Simulation summary

| Formula | Symmetry | System | Functional | Remark | Result | measured |
|---|---|---|---|---|---|---|
| Rb₂ZnSiTe₄ | I-42m | - | r²SCAN | - | volume 34.4 A^3/atom | - |
| YbZrF₆ | Fm-3m | - | r²SCAN | - | volume 19.9 A^3/atom | - |
| CuCdBS₃ | P1 | - | HSEsol | - | computed band gap Eg 2.64 eV | - |
| Ra₂MnO₄ | Fmm2 | - | HSE | - | magnetic moment 0.43 μ_B/atom | - |
| LuCo₃B₂ | P6/mmm | - | GGA-PBE | - | ΔHf -0.52 eV/atom | - |
| CsHgBr₃ | Pm-3m | - | r²SCAN | - | ΔHf -1.17 eV/atom | - |
| CrVOF5 | P21 | - | GGA-PBE | - | volume 12.9 A^3/atom | - |
| Te6BrCl2 | Cm | - | r²SCAN+rVV10 | - | magnetic moment 0.00 μ_B/atom | - |
| 2H-TaTe₂ | P6₃/mmc | - | optB86b-vdW | - | volume 26.4 A^3/atom | TaTe2 (C2/m): volume 26.32 Å³/atom (diffraction) |
| Zr3Mo2Si3 | P63/mcm | no spin | GGA-PBE | - | bulk modulus B0 166 GPa | - |
| PdBrCl | R-3 | - | r²SCAN+rVV10 | - | volume 24.8 A^3/atom | - |
| Mo6Co6C | Fd-3m | - | r²SCAN | the magnetic order is undecided | largest atomic magnetic moment 1.70 μ_B; magnetisation μ0M 0.69 T; Fermi-level spin polarization magnitude 42 % | - |